| compound | symmetry | case | method | remark | result | measured |
|---|---|---|---|---|---|---|
| ZnO | R3m | - | DSH | - | calculated widest DOS gap near the Fermi level E$_F$ 3.622 eV; calculated highest occupied to lowest unoccupied eigenvalue gap 3.622 eV | ZnO (phase not stated): band gap = 3.2 eV (probably optical gap) |
| ordered In$_{0.25}$Ga$_{0.75}$N | No. 160 | - | DFT (LDA) | - | calculated widest DOS gap near the Fermi level E$_F$ 0.688 eV; calculated highest occupied to lowest unoccupied eigenvalue gap 0.688 eV | In0.25Ga0.75N (alloy, P63mc): band gap = 2.55 eV (film, 105 nm, 295 K, optical transmission) |
| Ga2AsSb | Pmn21 | - | GW (G₀W₀@r2SCAN) | - | calculated widest DOS gap near the Fermi level E$_F$ 0.836 eV; calculated highest occupied to lowest unoccupied eigenvalue gap 0.836 eV | GaAs0.5Sb0.5 (alloy, F-43m): band gap = 0.81 eV |
| monoclinic ZrO2 | P21/c | - | DFT-r2SCAN | - | calculated widest DOS gap near the Fermi level E$_F$ 4.155 eV; calculated highest occupied to lowest unoccupied eigenvalue gap 4.155 eV | band gap = 5.5 eV |
| ordered Hf$_{0.75}$Zr$_{0.25}$O$_2$ | No. 12 | Ti substituting for Hf (site 1 of 2), 1 of 12 replaced | DFT-HSE06 | - | calculated widest DOS gap near the Fermi level E$_F$ 4.614 eV; calculated highest occupied to lowest unoccupied eigenvalue gap 4.614 eV | - |
| Sc$_3$In$_3$Ga$_2$N$_8$ | No. 8 | neutral Ga antisite on the In site (site 3 of 3), 48-atom supercell | GW (G₀W₀@PBE) | - | calculated widest DOS gap near the Fermi level E$_F$ 1.857 eV; calculated highest occupied to lowest unoccupied eigenvalue gap 1.857 eV | - |
| ferroelectric lithium niobate | - | Fe substituting for Li, 1 of 8 replaced | DFT-r2SCAN | - | calculated widest DOS gap near the Fermi level E$_F$ 1.453 eV; calculated highest occupied to lowest unoccupied eigenvalue gap 0.000 eV | undoped LiNbO3 (R3c): band gap = 3.97 eV (optical absorption edge) |
| BaMgAsF | P4/nmm | - | HISS | - | calculated widest DOS gap near the Fermi level E$_F$ 2.457 eV; calculated highest occupied to lowest unoccupied eigenvalue gap 2.457 eV | - |
| CdZn6S7 | R3m | Hg substituting for Zn (site 2 of 6), 1 in 18 | B1WC | - | calculated widest DOS gap near the Fermi level E$_F$ 2.522 eV; calculated highest occupied to lowest unoccupied eigenvalue gap 2.522 eV | - |
| Cl<sub>6</sub>InNiRb | P312, trigonal | - | RS-DDH | - | calculated widest DOS gap near the Fermi level E$_F$ 6.120 eV; calculated highest occupied to lowest unoccupied eigenvalue gap 6.120 eV; maximum local spin moment 1.720 μB | - |
| RbMgBi | P4/nmm | neutral Bi vacancy, 24-atom cell | DFT-HSE06 | - | calculated widest DOS gap near the Fermi level E$_F$ 0.594 eV; calculated highest occupied to lowest unoccupied eigenvalue gap 0.000 eV | - |
| SrBi$_2$S$_4$ | No. 166 | Sb substituting for Bi, 1 of 8 replaced | HSE06+D3(BJ) | - | calculated widest DOS gap near the Fermi level E$_F$ 1.677 eV; calculated highest occupied to lowest unoccupied eigenvalue gap 1.677 eV | - |
| Mg$_2$CdZnO$_4$ | No. 123 | neutral missing O atom (next to 1 Cd, 3 Mg and 2 Zn), 32-atom supercell | DFT-PBEsol | - | calculated widest DOS gap near the Fermi level E$_F$ 1.214 eV; calculated highest occupied to lowest unoccupied eigenvalue gap 1.214 eV | - |
| LiBiZr$_2$O$_6$ | No. 146 | - | DFT-HSE06 | - | calculated widest DOS gap near the Fermi level E$_F$ 4.341 eV; calculated highest occupied to lowest unoccupied eigenvalue gap 4.341 eV | - |
| Sr$_2$ZnO$_3$ | No. 62 | Hg substituting for Zn, 1 of 8 replaced | r2SCAN+D3(BJ) | - | calculated widest DOS gap near the Fermi level E$_F$ 2.661 eV; calculated highest occupied to lowest unoccupied eigenvalue gap 2.661 eV | - |
| ZrS2 | C2/m | neutral S vacancy (site 2 of 3), 36-atom cell | r2SCAN+D3(BJ) | doubtful: the moment doesn't fit the electron count, so bands are partly filled on this k-mesh | calculated widest DOS gap near the Fermi level E$_F$ 1.316 eV; calculated highest occupied to lowest unoccupied eigenvalue gap 0.000 eV | undoped ZrS2 (phase not stated): band gap = 1.68 eV (indirect) |